| formula | space group | system | theory | theoretical band gap [eV] | measured |
|---|---|---|---|---|---|
| rhombohedral MoS2 | - | - | TASK | 1.28 | - |
| SbInO3 | Pnma | - | DFT-r2SCAN | 2.19 | - |
| lanthanum yttrium oxide LaY2O4 | Cmcm | -0.75% biaxial strain in the (001) plane | HISS | 0.00 | - |
| Hg4SSe2Te | P4mm | - | DFT-PBEsol | 0.00 | - |
| yttrium tungsten oxide YWO4 | Cmmm | +3% biaxial strain in the (010) plane, other dimensions held | DFT-r2SCAN | 0.00 | - |
| C17H13F3O5S | P-1 | - | HISS | 2.47 | - |
| C2H8INOGe | P-1 | at 4.5 GPa | DD-r2SCANH | 5.32 | - |
| palladium mercury fluoride PdHgF6 | R-3 | - | PBE0 | 4.24 | - |
| iron telluride FeTe | I4/m | - | DFT-PBEsol | 0.00 | - |
| UAu2Si2 | I4/mmm | - | DFT-HSE06 | 0.00 | band gap 0 eV (a metal, no gap) |
| CdMgSe2 | P3m1 | +3.6% shear strain between [11-20] and [1-100] | HSE06@PBE | 2.01 | - |
| copper zirconium fluoride CuZrF6 | I4/m | - | OFR2 | 0.20 | - |
| Y6In2O | Fm-3m | - | DFT-PBEsol | 0.00 | - |
| Hf4BN3 | Pm-3m | - | HSE12s | 0.00 | - |
| intermetallic NbCo4Pt | F-43m | - | PBEsol+SOC | 0.00 | - |
| barium lithium antimonide BaLi4Sb2 | R-3m | +6.75% shear strain between [0001] and [11-20] | DFT-r2SCAN | 0.73 | - |
| Li10SiP2S12 | P42mc | - | PBEsol+D3(BJ) | 2.44 | - |
| Cl | Cmce | +2.25% uniaxial strain along [100] | HSE06+D3 | 4.34 | - |
| SrPd2O6 | P-31m | - | PBEsol+DMFT | 0.00 | - |
| bixbyite In2O3 | - | - | DFT-PBEsol | 1.01 | optical gap 3.75 eV (direct, undoped) |
| niobium tungsten oxide Nb12WO33 | C2 | -0.5% biaxial strain in the (100) plane | RS-DDH | 3.77 | - |
| SrLaCu2Ga12 | I4/mmm | - | GAM | 0.00 | - |
| Ba2RuPbS6 | P4/mmm | - | BLYP | 0.00 | - |
| Pb2Cd4Se3Te3 | Cm | at 1.5 GPa | DFT-r2SCAN | 1.17 | - |
| manganese bromide MnBr3 | R-3 | spins ferromagnetic | r2SCAN+rVV10 | 0.00 | - |
| indium aluminum phosphide In2AlP3 | Imm2 | - | DFT-PBEsol | 1.29 | - |
| Hf2SSeTe2 | Pmm2 | - | HSEsol | 0.00 | - |
| C4H6N4O3Se2 | P-1 | -0.8% biaxial strain in the (100) plane | HSE06+D3(BJ) | 4.24 | - |
| HfNAt | Pmmn | - | HSE06+D3(BJ) | 1.89 | - |
| intermetallic Pt3Ni3Cd2 | Pmmm | spins ferromagnetic | DFT-HSE06 | 0.00 | - |
| C6H4F4Br2N2 | P-1 | - | HSE06+D3 | 4.79 | - |
| SnSe | - | sheet, +6% biaxial strain in its plane | PBE0@PBE | 2.17 | - |